DFT results

[r2SCAN+rVV10, averaged at 300 K] GeSe2Sn [Pmc21]: mean hole effective mass m_h* = 0.53 mₑ
[a calculation of effective masses (r2SCAN on HSE06's structure, without spin-orbit coupling)] CdGaPS [Pmn21]: mean hole effective mass m_h* = 0.42 mₑ, conduction-band density of states effective mass = 0.14 mₑ, minimum directional electron effective mass = 0.14 mₑ, electron effective mass in the heaviest direction = 0.15 mₑ, energy separation to the next conduction band at the CBM = 0.83 eV, density of states effective mass of holes m_dh = 0.80 mₑ
[r2SCAN+rVV10, averaged at 300 K] As2Ba2CuLi [P-6m2]: mean hole effective mass m_h* = 0.36 mₑ
[r2SCAN+rVV10, averaged at 300 K] As2GeSi [P63/mmc]: mean hole effective mass m_h* = 0.281 mₑ
[r2SCAN+rVV10, averaged at 300 K] Cl2PdS [P-1]: mean hole effective mass m_h* = 3.43 mₑ
[r2SCAN+rVV10, averaged at 300 K] BaP2Pb2 [P63/mmc]: mean hole effective mass m_h* = 0.23 mₑ
[r2SCAN+rVV10, averaged at 300 K] Ga2OSe2 [Cm]: mean hole effective mass m_h* = 0.65 mₑ
[a calculation of effective masses (r2SCAN on HSE06's structure, without spin-orbit coupling)] roquesite (CuInS2): mean hole effective mass m_h* = 1.04 mₑ, conduction-band density of states effective mass = 0.10 mₑ, minimum directional electron effective mass = 0.11 mₑ, electron effective mass in the heaviest direction = 0.11 mₑ, energy separation to the next conduction band at the CBM = 1.95 eV, density of states effective mass of holes m_dh = 1.71 mₑ; vs observed: hole mass 1.3 m_e (roquesite, Hall effect), electron mass 0.16 m_e
[r2SCAN+rVV10, averaged at 300 K] Al2As2Sr [R-3m]: mean hole effective mass m_h* = 0.20 mₑ
[r2SCAN, averaged at 300 K] ISSb [C2/m]: mean hole effective mass m_h* = 1.44 mₑ
[r2SCAN, averaged at 300 K] BaMn2Sb2 [I4/mmm]: mean hole effective mass m_h* = 0.81 mₑ
[r2SCAN+rVV10, averaged at 300 K] IInS4Sb2 [C2/m]: mean hole effective mass m_h* = 1.73 mₑ
[a calculation of effective masses (r2SCAN on HSE06's structure, without spin-orbit coupling)] SrNbO2N [Ima2]: mean hole effective mass m_h* = 0.54 mₑ, conduction-band density of states effective mass = 0.76 mₑ, minimum directional electron effective mass = 0.17 mₑ, electron effective mass in the heaviest direction = 8.75 mₑ, energy separation to the next conduction band at the CBM = 0.34 eV, density of states effective mass of holes m_dh = 2.06 mₑ
[r2SCAN+rVV10, averaged at 300 K] BaCaTe2 [R-3m]: mean hole effective mass m_h* = 0.58 mₑ
[r2SCAN+rVV10, averaged at 300 K] As2AuMn2Na [I4mm]: mean hole effective mass m_h* = 0.41 mₑ
[r2SCAN, averaged at 300 K] FeGa2S4 [P-3m1]: mean hole effective mass m_h* = 7.15 mₑ
[a calculation of effective masses (r2SCAN on HSE06's structure, without spin-orbit coupling)] BeO3Zn2 [Cmc21]: mean hole effective mass m_h* = 1.78 mₑ, conduction-band density of states effective mass = 0.33 mₑ, minimum directional electron effective mass = 0.33 mₑ, electron effective mass in the heaviest direction = 0.35 mₑ, energy separation to the next conduction band at the CBM = 4.13 eV, density of states effective mass of holes m_dh = 2.27 mₑ
[r2SCAN+rVV10, averaged at 300 K] CsTe3YZn [Cmcm]: mean hole effective mass m_h* = 0.46 mₑ
[r2SCAN+rVV10, averaged at 300 K] CrS6Sn2Tl [P-31m]: mean hole effective mass m_h* = 0.92 mₑ
[r2SCAN+rVV10, averaged at 300 K] Br2I2In3Tl [Pmm2]: mean hole effective mass m_h* = 0.37 mₑ
[r2SCAN, averaged at 300 K] marcasite-type FeP2: mean hole effective mass m_h* = 2.187 mₑ
[PBE, averaged at 300 K] GeNaP [R3m]: mean hole effective mass m_h* = 0.45 mₑ
[a calculation of effective masses (r2SCAN on HSE06's structure, without spin-orbit coupling)] CaIn2O6Sn [R3]: mean hole effective mass m_h* = 3.66 mₑ, conduction-band density of states effective mass = 0.26 mₑ, minimum directional electron effective mass = 0.27 mₑ, electron effective mass in the heaviest direction = 0.28 mₑ, energy separation to the next conduction band at the CBM = 4.05 eV, density of states effective mass of holes m_dh = 6.59 mₑ
[a calculation of effective masses (r2SCAN on HSE06's structure, without spin-orbit coupling)] AgO2Y [P63/mmc]: mean hole effective mass m_h* = 1.66 mₑ, conduction-band density of states effective mass = 0.35 mₑ, minimum directional electron effective mass = 0.35 mₑ, electron effective mass in the heaviest direction = 0.36 mₑ, energy separation to the next conduction band at the CBM = 1.63 eV, density of states effective mass of holes m_dh = 2.79 mₑ